Q: What does DFT-PBEsol give for MgCu2Se2 (P-4m2) (+1% uniaxial strain along [100])?
A: The mean atomic volume is 19.2 Å³/atom.

Q: What does rigid-ion Morse (force field) give for BaSrZr2O6 (Amm2) (+0.8% biaxial strain in the (100) plane) (remark: doubtful)?
A: The mean atomic volume is 14.8 Å³/atom.

Q: What does PET-OMat-S (machine-learned potential) give for GaAlO3 (I4/mcm) (at 16 GPa)?
A: The mean atomic volume is 8.9 Å³/atom.

Task: estimate the rigid-ion Morse (force field) result for TiZrO4 (R-3m) (at 6 GPa).
Answer: mean atomic volume 10.3 Å³/atom

Task: estimate the DFT-PBEsol result for W4Mo3 (Fmm2) (+2% uniaxial strain along [010]).
Answer: mean atomic volume 15.7 Å³/atom

Task: estimate the MACE-MPA-0 (machine-learned potential) result for A15 V3Ga (at 16 GPa).
Answer: mean atomic volume 12.3 Å³/atom

Task: estimate the GFN1-xTB (tight binding) result for Ga5BAs6 (Pmm2).
Answer: mean atomic volume 22.0 Å³/atom

Q: What does PET-OMAD-S (machine-learned potential) give for delafossite CuTaN2 (R-3m) (-2% uniaxial strain along [1-100])?
A: The mean atomic volume is 12.1 Å³/atom.
In experiments on unstrained CuTaN2 (R-3m), the volume is 12.38 Å³/atom (293 K, diffraction).

Q: What does DFT-r2SCAN give for ordered Sc0.5Al0.5N (P3m1)?
A: The mean atomic volume is 12.4 Å³/atom.

Q: What does DFT-PBE give for Sc3InAlN5 (Cm) (+2.4% biaxial strain in the (100) plane)?
A: The mean atomic volume is 11.7 Å³/atom.

Q: What does PET-OMat-S (machine-learned potential) give for 6H-ZnS (P63mc) (-1.6% biaxial strain in the (0001) plane)?
A: The mean atomic volume is 19.7 Å³/atom.
As measured, unstrained ZnS (10-layer polytype, P63mc) has a volume of 19.76 Å³/atom (diffraction).

Q: What does PBE+U give for Ca3NdMn2O8 (P4mm)?
A: The mean atomic volume is 12.6 Å³/atom.

Task: estimate the SevenNet-l3i5 (machine-learned potential) result for Ta4N5 (I4/m) (-1% biaxial strain in the (110) plane).
Answer: mean atomic volume 11.3 Å³/atom

Q: What does PET-OMAD-S (machine-learned potential) give for Zr2TaNbN4 (P2/m) (at 8 GPa)?
A: The mean atomic volume is 10.8 Å³/atom.

Task: estimate the rVV10 result for rock-salt InN (Fm-3m).
Answer: mean atomic volume 13.3 Å³/atom
In experiments on InN (P63mc), the volume is 15.39 Å³/atom (diffraction).

Task: estimate the DFT-PBEsol result for SnSi2O6 (C2) (+1.6% biaxial strain in the (001) plane).
Answer: mean atomic volume 14.5 Å³/atom

Q: What does EAM (force field) give for hexagonal close-packed Pd?
A: The mean atomic volume is 14.8 Å³/atom.
In the lab, Pd (Fm-3m) shows a volume of 14.75 Å³/atom (diffraction).

Task: estimate the DFT-PBEsol result for Y3Sc2AlN6 (Cm) (+0.8% biaxial strain in the (100) plane).
Answer: mean atomic volume 12.5 Å³/atom

Q: What does CHGNet 0.3.0 (machine-learned potential) give for SrAl2ZrO6 (Imm2)?
A: The mean atomic volume is 10.7 Å³/atom.

Q: What does DFT-PBE give for GaF3 (R-3c)?
A: The mean atomic volume is 12.5 Å³/atom.
In experiments on GaF3 (R-3c), the volume is 11.77 Å³/atom (293 K, diffraction).

Task: estimate the DFT-PBEsol result for Hg3Sb2 (Pn-3m).
Answer: mean atomic volume 30.8 Å³/atom

Task: estimate the DFT-PBEsol result for Cs2IrCl6 (Fm-3m).
Answer: mean atomic volume 28.7 Å³/atom

Task: estimate the DFT-PBEsol result for MgZnTe2 (P-4m2).
Answer: mean atomic volume 30.6 Å³/atom

Q: What does DFT-PBE give for Ba4PbTi5O15 (P4/mmm) (+0.75% biaxial strain in the (001) plane)?
A: The mean atomic volume is 13.0 Å³/atom.